Task: estimate the PET-MAD-S 1.6 (machine-learned potential) result for Ge7C (Amm2) (remark: without LO-TO splitting).
Answer: ω_max(Γ) 547 cm⁻¹

Q: What does hybrid DFT (HSE06) give for 1T-SnSSe (+3.6% strain along the [11-20] axis, no transverse cell relaxation)?
A: The computed electronic band gap is 1.27 eV.
In the lab, SnSSe (alloy, P-3m1) shows a band gap of 1.59 eV (nanostructure, diffuse reflectance).

Q: What does AM05 give for rutile SnO2 (remark: without LO-TO splitting)?
A: The ω_max(Γ) is 717 cm⁻¹.
As measured, SnO2 (P42/mnm) has a highest zone-centre phonon of 777 cm⁻¹ (rutile, single crystal, B2g mode).

Q: What does SevenNet-l3i5+D3(BJ) (machine-learned potential) give for trigonal Ga4TeSe2S (P3m1)?
A: The bulk modulus K is 29 GPa.

Task: estimate the DFT (PBEsol) result for trigonal ordered Sn0.75Si0.25 (P3m1) (ε_[0001] = -2.25%, uniaxial).
Answer: volume 30.3 Å^3/atom

Q: What does PET-OMat-S (machine-learned potential) give for rhombohedral Hf3Nb2N5 (R-3m) (ε_[1-100] = +1%, uniaxial)?
A: The E(ε) − E(0) is 0.993 meV/atom and the stress along the uniaxial loading direction (positive for tension) is 2.653 GPa.

Task: estimate the DFT (PBEsol) result for orthorhombic Pb2TiSnO6 (Pmm2) (6 GPa).
Answer: maximum distance from Sn to its first-shell neighbors 2.070 angstrom and change in cell volume -4.279 %

Task: estimate the DFT (PBE) result for tetragonal Ti4Ir5Ni (P4/mmm).
Answer: spin polarization around the Fermi energy -6.03 %

Task: estimate the rigid-ion Morse (force field) result for orthorhombic GeSi2O6 (C222) (ε_[100] = +2%, uniaxial).
Answer: volume 15.0 Å^3/atom

Task: estimate the DFT (PBEsol) result for orthorhombic HfZrTi2Se8 (Pmm2) (ε_biax = +2% in the (001) plane).
Answer: volume 24.1 Å^3/atom

Task: estimate the DFT (PBE) result for orthorhombic PtNiCu2Al4 (Pmm2) (+4.5% shear, axes [001] and [010]).
Answer: mean density of states in a window of roughly ±0.2 eV centred on E_F 0.253 states/eV per atom and E(ε) − E(0) 1.934 meV/atom

Task: estimate the DFT (r2SCAN) result for orthorhombic BaSrF2Cl2 (Imma) (ε_[001] = +1.5%, uniaxial).
Answer: computed lowest direct band-gap energy E_dir 6.186 eV